Simulation summary

Within MACE-MPA-0 (machine-learned potential), CoZn₂Te₃ (Imm2, no. 44) is found to have a lowest zone-center optical phonon frequency (negative if imaginary) of 51.97 cm⁻¹.

Measurements on Pt (Fm-3m) find a shear modulus of 64.1 GPa and a Young's modulus of 168 GPa (293 K). Within GFN1-xTB (tight binding), hcp Pt (P63/mmc) (remark: doubtful: it relaxed to a cell whose proportions differ from the given one's by over 8%) is found to have a VRH shear modulus G of 30.22 GPa, a polycrystalline Young's modulus (Hill) of 85.03 GPa, an elastic modulus C11 of 348.7 GPa, an elastic modulus C12 of 144.2 GPa, an elastic modulus C13 of 133.4 GPa and an elastic modulus C33 of 122.6 GPa.

Ag₅CuSn₂ (Pm, no. 6) (+2.4% biaxial strain in the (001) plane) was studied in DFT (PBEsol), where its average DOS within approximately ±0.2 eV of the Fermi level equals 0.277 states/eV per atom, its energy relative to the unstrained structure equals 6.192 meV atom⁻¹ and its average in-plane stress (tensile positive) equals 2.404 GPa.

Within DFT (PBEsol), MgCd2ZnTe4 (Pm) (at 1.5 GPa) is found to have an average volume per atom of 31.3 Å^3/atom.

Within DFT (PBE), Nb₂CSi (R3̄m, no. 166) (remark: doubtful: it includes the strain energy of another functional's geometry) is found to have a formation energy per atom of -0.42 eV per atom.

Within PET-OMat-S (machine-learned potential), RuIr2NiSi8 (Cm) is found to have a bulk modulus of 168 GPa.

Within DFT-LDA, AlGe₂TaO₆ (Fm3̄m, no. 225) (at 2 GPa) is found to have a length of lattice vector a of 7.562 angstrom, a density of 6.900 g cm⁻³, an average nearest-neighbor distance of 2.019 angstrom, a shortest Ge–neighbor distance in the first coordination shell of 2.674 angstrom, a d_max from Ge to its first coordination shell of 2.674 angstrom and a (V − V0)/V0 of -0.923 %.

Within r2SCAN meta-GGA, PbLa₂HfO₆ (P2₁/c, no. 14) (remark: doubtful: it includes the strain energy of another functional's geometry) is found to have a formation energy per atom of -3.27 eV per atom.

Within DFT (PBE), a 2D sheet of hafnium nitride bromide (HfNBr) (+2% biaxial strain in its plane) is found to have an IP of 6.21 eV.

CoPtPd₂Si₄ (Pm, no. 6) was studied in BLYP, where its average DOS within approximately ±0.2 eV of the Fermi level equals 0.296 states/eV per atom.

Within revTPSS, ordered Mg₀.₁₂₅Cd₀.₅Zn₀.₃₇₅O (Pm, no. 6) (+1.2% uniaxial strain along [001]) (remark: doubtful: the gap is so narrow that the bands may be inverted) is found to have an effective mass of electrons of 0.07 m_e.

Experiment gives La2C3 (I-43d) a volume of 17.14 Å³/atom (diffraction). Pu2C3-type lanthanum sesquicarbide was studied in MACE-MPA-0 (machine-learned potential), where its average volume per atom equals 17.2 Å^3/atom.

Within DFT-LDA, CdCl2-type nickel(II) chloride (R3̄m, no. 166) (at 4.5 GPa) (remark: without LO-TO splitting) is found to have a top zone-centre optical mode of 309 cm⁻¹.

HfTa₂C₃ (C2/m, no. 12) was studied in PET-OMat-S (machine-learned potential), where its lowest zone-center optical phonon frequency (negative if imaginary) equals 97.71 cm⁻¹.

Within rev-vdW-DF2, SnMoSe4 (P-6m2) (-1% biaxial strain in the (0001) plane) is found to have a length of lattice vector a of 3.487 angstrom, a c-axis lattice parameter of 12.97 angstrom, a density of 6.454 g cm⁻³, an average nearest-neighbor distance of 2.653 angstrom, a shortest Sn–neighbor distance in the first coordination shell of 2.724 angstrom and a d_max from Sn to its first coordination shell of 2.724 angstrom.

Nb₆AlSiC₄ (P6̄m2, no. 187) was studied in MACE-MPA-0 (machine-learned potential), where its elastic modulus C44 equals 131.2 GPa, its VRH Poisson's ratio equals 0.291, its longitudinal acoustic velocity (polycrystalline average) equals 7.280 km/s, its transverse elastic wave velocity in the polycrystal equals 3.954 km/s and its Debye temperature from elastic wave velocities equals 553.4 K.